Simulation summary

## Sn3SeTe5 (P3m1)
rev-vdW-DF2 results
volume: 30.2 Å³/atom

## SbAs3Te6 (P21/m)
HSE06 hybrid DFT results
calculated band gap: 0.69 eV

## HgB2C8N8 (P-3m1), P = 1 GPa
HLE16 results
remark: doubtful
hole mass (harmonic mean over directions): 3.317 m_e

## V7Ge (Pm-3)
WC results
volume: 13.2 Å³/atom

## Fr2CuF5 (P4/mmm)
DFT (PBEsol) results
net magnetic moment: 0.12 μB/atom

## Sn2Si4C3Ge3 (Pmm2)
AM05 results
density of states within about 0.4 eV of the Fermi level: 0.055 states/eV per atom

## Sb2Si3S9 (P63/m), +2% biaxial strain in the (0001) plane
HSE06+D3(BJ) results
calculated band gap: 2.86 eV

## Mg2GaAl3O8 (R3m), ε_biax = +2.4% in the (10-10) plane, all other strains zero
DD-RSH-CAM results
calculated band gap: 6.85 eV

## CePtIn2 (Cmcm)
MS0 results
remark: doubtful: the average over energy may be far from the value at the Fermi level itself, and can even change the other way
density of states within about 0.2 eV of the Fermi level: 0.842 states/eV per atom

## TaIr8 (I4/mmm)
r2SCAN meta-GGA results
lattice constant a: 8.232 Å
lattice constant c: 3.880 Å
density: 21.71 g/cm³
mean distance to the nearest neighbour: 2.726 Å

## F (R-3m), at 4 GPa
HSE06+D3 results
remark: doubtful: two programs disagree under rVV10
volume: 12.1 Å³/atom

## ScHSSe (Cmc21), +1% biaxial strain in the (010) plane
r2SCAN+rVV10 results
hole mass (harmonic mean over directions): 0.526 m_e
energy relative to the unstrained cell: 1.448 meV/atom
mean in-plane stress, positive in tension: 1.084 GPa

## Sc2MnCuAl4 (Amm2)
SevenNet-l3i5 (machine-learned potential) results
formation energy: -0.44 eV/atom

## calcium orthostannate (Pbam), -1.5% equibiaxial strain in (010)
HSE06 hybrid DFT results
volume: 12.9 Å³/atom
lab value: unstrained Ca2SnO4 (Pbam): volume = 13.02 Å³/atom (diffraction)

## LaYScAlO6 (R3)
MACE-MPA-0+D3(BJ) (machine-learned potential) results
volume: 11.8 Å³/atom

## Li14P2N6O3 (P-3), +1.2% equibiaxial strain in (0001)
HSE06@PBE results
calculated band gap: 5.06 eV

## Mg3Pt3Ga2 (Immm)
MS1 results
remark: doubtful: it includes the strain energy of another functional's geometry
formation energy: -0.71 eV/atom

## IrAgCuAl5 (P3m1)
HSE06 hybrid DFT results
remark: doubtful: it includes the strain energy of another functional's geometry
formation energy: -0.37 eV/atom

## CoIrF6 (R-3)
r2SCAN meta-GGA results
net magnetic moment: 0.50 μB/atom

## C4H6N4O3S2 (P-1), P = 2 GPa
DD-r2SCANH results
calculated smallest direct gap: 5.849 eV

## In4AlP4Sb (R3m), +0.5% [0001] uniaxial strain
mBEEF results
energy relative to the unstrained cell: 0.160 meV/atom
uniaxial stress, positive in tension: 0.549 GPa

## Sc2ZnS (Cmcm)
r2SCAN meta-GGA results
density: 4.189 g/cm³
mean distance to the nearest neighbour: 2.550 Å
lattice constant a: 3.715 Å
lattice constant b: 20.92 Å
lattice constant c: 3.823 Å
mean distance from the Zn site to its 9 nearest neighbours: 2.786 Å

## bcc tungsten, -0.75% [111] uniaxial strain
EAM (force field) results
volume: 15.4 Å³/atom
lab value: unstrained W (Im-3m): volume = 15.85 Å³/atom (298 K, diffraction)

## α-TeVO4 (P21/c), +0.5% equibiaxial strain in (100)
r2SCAN meta-GGA results
largest spin moment on one atom: 1.037 μB
energy relative to the unstrained cell: 0.266 meV/atom
mean in-plane stress, positive in tension: 0.978 GPa